Computed values

MgZn3Cd2S2Se4 (Cm) was studied in DFT-HSE06, where its heat of formation equals -0.9 eV/atom.

ordered Al1.5Ga0.5SeSTe (P1) was studied in SevenNet-0 (machine-learned potential), where its heat of formation equals -0.8 eV/atom.

Within DFT-PBEsol, SrHOCl (P63mc) is found to have a heat of formation of -2.2 eV/atom.

An ultrathin sheet of ordered W0.2Mo0.8S0.8Se1.2 (Cm) (1 layer) was studied in rVV10, where its heat of formation equals -0.6 eV/atom.

Ta2WS5Se (Cm) was studied in PET-MAD-S 1.6 (machine-learned potential) (remark: doubtful: it includes the strain energy of another functional's geometry), where its heat of formation equals -1.1 eV/atom.

Within DFT (LDA), Y3ScAl4 (Im-3m) (remark: doubtful: it includes the strain energy of another functional's geometry) is found to have a heat of formation of -0.4 eV/atom.

TaRhCu2Ni2 (Imm2) was studied in DFT-HSE06, where its heat of formation equals -0.1 eV/atom.

Within r2SCAN+D3(BJ)-ATM, Rb2PdSSe (Cmc2_1) is found to have a heat of formation of -1.1 eV/atom.

Within rVV10, SiSe2 (P2_1/c) is found to have a heat of formation of -0.4 eV/atom. Experiment gives SiSe2 (Ibam) a formation enthalpy of -180 kJ/mol, or -0.61 eV/atom (298 K, thermochemical tables).

Hf3Ti2In3 (P63/mcm) was studied in GAM (remark: doubtful: it includes the strain energy of another functional's geometry), where its heat of formation equals -0.1 eV/atom.

TiV2WN2 (Imm2) was studied in MACE-MPA-0 (machine-learned potential), where its heat of formation equals -0.8 eV/atom.

Ag4Cu (Cmcm) was studied in PET-MAD-S 1.6 (machine-learned potential), where its heat of formation equals 0.1 eV/atom.

Within DFT (LDA), Mg2Rh (Cmcm) (remark: doubtful: it includes the strain energy of another functional's geometry) is found to have a heat of formation of -0.4 eV/atom.

ordered PbS0.2Se0.8 (I4/m) was studied in DFT-r2SCAN, where its heat of formation equals -0.7 eV/atom.

LaPd4In2 (I4/mmm) was studied in r2SCAN+SOC, where its heat of formation equals -0.8 eV/atom.

Within HSE06+D3(BJ), Pt3Se4Te2 (Cm) (remark: doubtful: it includes the strain energy of another functional's geometry) is found to have a heat of formation of -0.4 eV/atom.

Within TPSS, Mg2GeO4 (Cmc2_1) (remark: doubtful: it includes the strain energy of another functional's geometry) is found to have a heat of formation of -2.3 eV/atom.

Within SevenNet-0 (machine-learned potential), K2FeNiCl6 (C2) is found to have a heat of formation of -1.2 eV/atom.

BaMg5Pt2 (Immm) was studied in DFT-PBEsol, where its heat of formation equals -0.5 eV/atom.

Within MACE-MPA-0 (machine-learned potential), CaZrGe2O7 (C2) is found to have a heat of formation of -2.6 eV/atom.

CoGaGe (Pnma) was studied in DFT-r2SCAN, where its heat of formation equals -0.1 eV/atom.

Within DFT-r2SCAN, Pd3Au8 (C2/m) is found to have a heat of formation of -0.1 eV/atom.

Within rVV10, AsS2 (P2_1) is found to have a heat of formation of -0.2 eV/atom.

Within DFT-PBEsol, ErCoSi2 (Cmcm) is found to have a heat of formation of -0.8 eV/atom.